Simulation summary

Crystal & Space group & Case & experiment & Functional & Remark & Result \\
\hline
SrIrRhO6 & P-31m & - & - & DFT-LDA & doubtful: it includes the strain energy of another functional's geometry & ΔE$_{f}$ -1.69 eV/atom \\
SrVCoP$_{2}$ & I-4m2, tetragonal & - & - & GGA-PBEsol & - & N(E) within ~0.2 eV of E$_{F}$ 0.845 states/eV per atom; degree of spin polarisation around E$_{F}$ 25.50 %; max. atomic spin moment m$_{s}$ 0.411 μ_B; MAE (positive for easy axis) 0.002 meV atom⁻¹; uniaxial magnetocrystalline anisotropy constant K$_{u}$ (positive for easy axis) 0.021 MJ/m³; m$_{L}$ (most magnetic element) 0.002 μ_B \\
Nb$_{3}$MoRu$_{2}$ & P4/mmm, tetragonal & - & - & r2SCAN meta-GGA & doubtful & N(E) within ~0.2 eV of E$_{F}$ 0.708 states/eV per atom \\
TaRuCoGa & P4/nmm, tetragonal & - & - & HSE06 hybrid DFT & - & N(E) within ~0.4 eV of E$_{F}$ 0.213 states/eV per atom \\
MgLa2Li3Al4 & P-4m2 & - & - & PET-OMAD-S (machine-learned potential) & - & c$_{11}$ 49.20 GPa; c$_{12}$ 51.65 GPa; c$_{13}$ 28.62 GPa; c$_{33}$ 70.32 GPa; c$_{44}$ 31.22 GPa \\
InCuAl$_{2}$O$_{4}$ & P-6m2, hexagonal & uniaxial strain ∥ [11-20]: -0.75% & - & PET-MAD-S 1.6 (machine-learned potential) & - & strain-induced change in total energy 0.524 meV atom⁻¹; σ (uniaxial, tension positive) -2.134 GPa \\
TiPdGe & Pnma & - & TiPdGe (P-62m): volume 15.52 Å³/atom (293 K, diffraction) & MACE-MPA-0 (machine-learned potential) & - & volume per atom 15.7 Å^3/atom \\
TaMo$_{2}$S$_{3}$Se$_{3}$ & Cm, monoclinic & - & - & rVV10 & - & ΔE$_{f}$ -0.84 eV/atom \\